Calculated properties

Task: estimate the HSE06 result for Nb2Ir9Rh (P4/mmm, #123).
Answer: density of states within about 0.4 eV of the Fermi energy 0.561 states/eV per atom

Measurements on undoped Zn2NBr (Pna21) find a band gap of 3.28 eV.
Q: What does GGA-PBEsol give for P on the N site (P_N) in Zn2NBr (Pna21, #33) (1 in 8)?
A: The theoretical largest eigenvalue gap in the neighborhood of the Fermi level is 1.571 eV and the theoretical energy of the lowest unoccupied state relative to the highest occupied state is 1.571 eV.

Q: What does HSE06 give for a slab model of the (100) surface of ScNi2B2C (about 8 Å thick (on the ordered crystal's own axes))?
A: The work function Φ is 4.24 eV.

Q: What does GGA-PBEsol give for Sb4SiSe4S4 (Imm2)?
A: The V/N is 26.8 Å^3/atom.

Q: What does r²SCAN give for S on the N site (S_N) (site 3 of 4) in HfTi5N6 (P4/mmm, #123) (1 in 24)?
A: The substitution energy E_sub is 2.59 eV.

Q: What does LDA give for a neutral O vacancy (site 1 of 2) in Zr2O (P-31m) (27-atom cell) (remark: doubtful: the average over energy may be far from the value at the Fermi level itself, and can even change the other way)?
A: The density of states within about 0.4 eV of the Fermi energy is 0.580 states/eV per atom.

Q: What does optB88-vdW give for the (110) surface of Sr2PtH6 (Cmce, #64) (5.1 Å film)?
A: The ionization potential is 4.36 eV.

Task: estimate the r²SCAN+SOC result for SrAg4 (I4/mmm, #139).
Answer: V/N 23.2 Å^3/atom

Task: estimate the GGA-PBEsol result for Cd substituting for Mg in Mg2Pt6B (Fm-3m) (1 in 8).
Answer: substitution energy E_sub 1.43 eV

Q: What does vdW-DF3-opt1 give for the (100) surface of NbRhPtCu (I-4m2, #119) (3.9 Å film)?
A: The work function Φ is 5.21 eV.

Task: estimate the vdW-DF2 result for Sb on the Se site (Sb_Se) (site 2 of 2) in SeS (P212121, #19) (1 in 16) (remark: doubtful: it includes the strain energy of another functional's geometry).
Answer: substitution energy E_sub 0.04 eV

Task: estimate the rVV10 result for a sheet of Hf2VS3Se3 (Cm) (2 layers).
Answer: cleavage energy Ecl 0.44 J/m^2

Task: estimate the HSE06 result for S substituting for O (site 2 of 2) in a sheet of CoSb2O3Br2 (1 in 12) (remark: not the ground state).
Answer: theoretical largest eigenvalue gap in the neighborhood of the Fermi level 3.287 eV, theoretical energy of the lowest unoccupied state relative to the highest occupied state 3.287 eV, total magnetization of the cell 12 Bohr magnetons and largest local magnetic moment (spin contribution) 2.627 Bohr magnetons

Q: What does rev-vdW-DF2 give for Al6As5Sb (P3m1)?
A: The theoretical largest eigenvalue gap in the neighborhood of the Fermi level is 0.567 eV and the theoretical energy of the lowest unoccupied state relative to the highest occupied state is 0.567 eV.

Task: estimate the r²SCAN result for the (100) surface of ordered W0.25Mo0.75C (Pmn21, #31) (5.8 Å film).
Answer: work function Φ 4.38 eV

Q: What does r²SCAN give for the (101) surface of TiVGe (P4/nmm, #129) (9.5 Å film)?
A: The surface energy is 2.78 J/m^2.

Task: estimate the MN15 result for BaCdTiSe4 (P21/m, #11).
Answer: theoretical energy gap 3.55 eV

Q: What does r²SCAN give for the (100) surface of Al4Si (I4/m, #87) (12.5 Å film)?
A: The mean nearest-neighbor separation is 2.723 Å, the film thickness t from the outermost nuclear positions is 11.67 Å and the shortest interatomic contact is 2.697 Å.

Task: estimate the HSE06 result for the (110) surface of RuCoCu2 (P4/mmm) (7.1 Å film).
Answer: theoretical energy gap 0.00 eV

Q: What does LDA give for the (001) surface of KGeTe3 (P-1) (13.0 Å film)?
A: The ionization potential is 4.11 eV.

Task: estimate the GGA-PBEsol result for TaW4Mo (P-3m1).
Answer: bulk elastic modulus 299 GPa

Q: What does r²SCAN+rVV10 give for Mn on the W site (Mn_W) in WO3 (Pm-3m, #221) (1 in 8) (remark: doubtful: the cell isn't fully relaxed)?
A: The substitution energy E_sub is 5.78 eV.

Q: What does HISS give for vanadium on the In site in TiAl3-type Pd3In (I4/mmm, #139) (1 in 8) (remark: doubtful)?
A: The total magnetization of the cell is 2.707 Bohr magnetons.

Task: estimate the PET-OMAD-S (machine-learned potential) result for a neutral Ag interstitial in Ca2AgZn5 (P21/m) (32-atom cell, from the pure elements).
Answer: formation energy 0.14 eV

Task: estimate the r²SCAN result for a neutral Ta-on-Ti antisite (site 2 of 3) in Ti3TaAl2N2 (P3m1) (32-atom cell, from the pure elements).
Answer: formation energy 0.88 eV

Task: estimate the GGA-PBEsol result for the (110) surface of Cs2MnCl6 (Fm-3m, #225) (3.6 Å film).
Answer: magnetic moment 0.33 Bohr magnetons per atom

Q: What does rVV10 give for Br on the Te site (Br_Te) (site 4 of 6) in Sc2BiSbTe6 (P1, #1) (1 in 18)?
A: The theoretical largest eigenvalue gap in the neighborhood of the Fermi level is 0.626 eV and the theoretical energy of the lowest unoccupied state relative to the highest occupied state is 0.000 eV.

Task: estimate the r²SCAN result for the neutral Al vacancy (V_Al) in CoCu6Al (P4/mmm, #123) (32-atom cell).
Answer: mean outward NN displacement Δr around the defect -0.034 Å and greatest distance moved by any host atom 0.039 Å

Task: estimate the GGA-PBEsol result for the (010) surface of Co6Al5Ge (Cmmm, #65) (6.0 Å film).
Answer: mean nearest-neighbor separation 2.396 Å, film thickness t from the outermost nuclear positions 4.393 Å and shortest interatomic contact 2.338 Å

Task: estimate the GGA-PBEsol result for MnCuO2 (I4122, #98) (remark: doubtful: the cell and its end members may not have kept one structure).
Answer: mixing energy relative to CuO and MnO in the P42/mmc structure -68.88 meV per atom

Q: What does LDA give for Fe2Ni3Al3 (Amm2, #38) (remark: doubtful)?
A: The ν_VRH is 0.383, the longitudinal sound speed in the polycrystalline material is 6.157 km/s, the polycrystalline transverse sound velocity is 2.678 km/s and the Debye temperature from elastic constants is 404.4 K.

Task: estimate the r²SCAN result for the (100) surface of NbMo (P4/nmm, #129) (4.5 Å film).
Answer: surface energy 2.65 J/m^2